DFT results

Task: estimate the PBEsol result for neutral F at an interstitial site in Cs2KCrBr6 in Fm-3m, cubic (30-atom supercell).
Answer: calculated maximum gap around the Fermi energy 0.733 eV and calculated energy of the lowest unoccupied state relative to the highest occupied state 0.603 eV

Q: What does HSE06 give for substitutional Ti on the Lu site in LuCuO2 in P63/mmc, hexagonal (sublattice concentration 1/8) (remark: doubtful)?
A: The calculated maximum gap around the Fermi energy is 2.779 eV.

Q: What does sX-LDA give for a neutral In-on-Ga antisite (site 1 of 4) in InGa4Al3N8 in P3m1, trigonal (48-atom supercell)?
A: The calculated maximum gap around the Fermi energy is 1.711 eV and the calculated energy of the lowest unoccupied state relative to the highest occupied state is 1.711 eV.

Task: estimate the HLE16 result for a neutral Hg-on-Te antisite (4-fold site) in HgZn2Te3 in C2, monoclinic (24-atom supercell).
Answer: calculated maximum gap around the Fermi energy 0.615 eV and calculated energy of the lowest unoccupied state relative to the highest occupied state 0.000 eV

Q: What does HSE06 give for Bi substituting for Te in Ba6S5Te in C2/m (1 in 4)?
A: The calculated maximum gap around the Fermi energy is 0.977 eV, the calculated energy of the lowest unoccupied state relative to the highest occupied state is 0.962 eV and the net spin magnetisation per cell is 1 Bohr magnetons.

Q: What does HSE06 give for a neutral F vacancy (site 1 of 6) in a sheet of CaSb2F12 (30-atom cell)?
A: The calculated maximum gap around the Fermi energy is 2.875 eV, the calculated energy of the lowest unoccupied state relative to the highest occupied state is 2.272 eV, the net spin magnetisation per cell is 1 Bohr magnetons and the maximum site-projected spin moment is 0.153 Bohr magnetons.

Q: What does LC-ωPBE give for Sn3Ge12Si in P3m1, trigonal (remark: doubtful)?
A: The calculated maximum gap around the Fermi energy is 4.084 eV and the calculated energy of the lowest unoccupied state relative to the highest occupied state is 4.084 eV.

Measurements on undoped SiO2 (phase not stated) find a band gap of 9.0 eV (300 K).
Task: estimate the r2SCAN+SOC result for substitutional Cd on the Si site (site 2 of 4) in SiO2 in P1, triclinic (sublattice concentration 1/8).
Answer: calculated maximum gap around the Fermi energy 3.650 eV and calculated energy of the lowest unoccupied state relative to the highest occupied state 0.343 eV

Task: estimate the HSE06 result for substitutional Se on the S site (next to 1 As and 3 Bi) in Bi3AsS6 in Cmc21, orthorhombic (sublattice concentration 1/24).
Answer: calculated maximum gap around the Fermi energy 1.966 eV and calculated energy of the lowest unoccupied state relative to the highest occupied state 1.966 eV

Q: What does HSE06 give for substitutional Te on the Sb site in SrMn2Sb2 in P-3m1, trigonal (sublattice concentration 1/12)?
A: The calculated maximum gap around the Fermi energy is 0.738 eV and the calculated energy of the lowest unoccupied state relative to the highest occupied state is 0.000 eV.

Measurements on undoped Ba2WO5 (Pnma) find a band gap of 3.9 eV (powder, UV-vis diffuse reflectance).
Task: estimate the PBEsol result for substitutional Ru on the W site in Ba2WO5 in Pnma, orthorhombic (sublattice concentration 1/4).
Answer: calculated maximum gap around the Fermi energy 1.046 eV and calculated energy of the lowest unoccupied state relative to the highest occupied state 0.000 eV

Measurements on SnSe2 (P-3m1) find a band gap of 1.03 eV (CdI2 type, single crystal, 77 K, indirect, forbidden transitions, phonon energy ignored, optical absorption edge).
Q: What does HSE06+D3(BJ) give for 1T-SnSe2 in P-3m1, trigonal?
A: The calculated maximum gap around the Fermi energy is 1.324 eV and the calculated energy of the lowest unoccupied state relative to the highest occupied state is 1.324 eV.